According to HSE03, Fe2AgAl3 in P4/mmm has a net magnetization of 0.2 μB per atom. According to GGA-PBEsol, Ga₄MnO₈Zn in F-43m ((111) in-plane biaxial strain of +2%, no out-of-plane cell relaxation) has a net magnetization of 0.4 μB per atom. Experiment gives CoGaRuV (alloy, Pm-3m) a saturation moment per atom of 0.21 μB (5 K, VSM magnetisation isotherm up to 40 kOe). According to r²SCAN, CoGaRuV in F-43m has a net magnetization of 0.3 μB per atom. According to r²SCAN, LaMn12 in I4/mmm (remark: doubtful) has a net magnetization of 1.2 μB per atom. Experiment gives unstrained Fe0.3Ni0.7 (alloy, Fm-3m) a saturation moment per atom of 1.26 μB (magnetisation). According to HSE03, Fe₃Ni₇ in C2/m ((001) plane strained biaxially by +1.5%) has a net magnetization of 1.5 μB per atom. According to HSE, CoFe₂Ge₈Ni in Immm ((010) plane strained biaxially by +0.8%) has a net magnetization of 0.1 μB per atom. In experiments on unstrained Co0.25Pt0.75 (Pm-3m), the saturation moment per atom is 0.61 μB. According to BEEF-vdW, CoPt₃ in Pm-3m (-1.5% strain applied along the [110] axis) (remark: doubtful) has a net magnetization of 0.8 μB per atom. According to GGA-PBEsol, FeNi6Ge in P4/mmm (+0.8% uniaxial strain along [001]) has a net magnetization of 0.7 μB per atom. At the PBEsol+U level, Au₂Si₂U in P4/nmm (remark: not the ground state) shows a net magnetization of 0.5 μB per atom. According to r²SCAN, MnRh2WO8 in Cmmm (-3.6% biaxial strain in the (100) plane, other dimensions held) has a net magnetization of 0.3 μB per atom. According to GGA-PBEsol, Ba3MnO4 in R-3c has a net magnetization of 0.4 μB per atom. According to r²SCAN, CrCu₄ in I4/m has a net magnetization of 0.7 μB per atom. As measured, Fe (α, bcc, Im-3m) has a saturation moment per atom of 2.216 μB. At the GGA-PBEsol level, Fe in Fm-3m (parallel (FM) spin order) shows a net magnetization of 0.0 μB per atom. According to SCAN, CoGa₄Sc₅ in P4/mmm ((001) plane strained biaxially by -1%) has a net magnetization of 0.1 μB per atom. According to LDA+U, F₆NiRu in P312 has a net magnetization of 0.5 μB per atom. According to WC, Al₂FeRh in P4/mmm has a net magnetization of 0.1 μB per atom.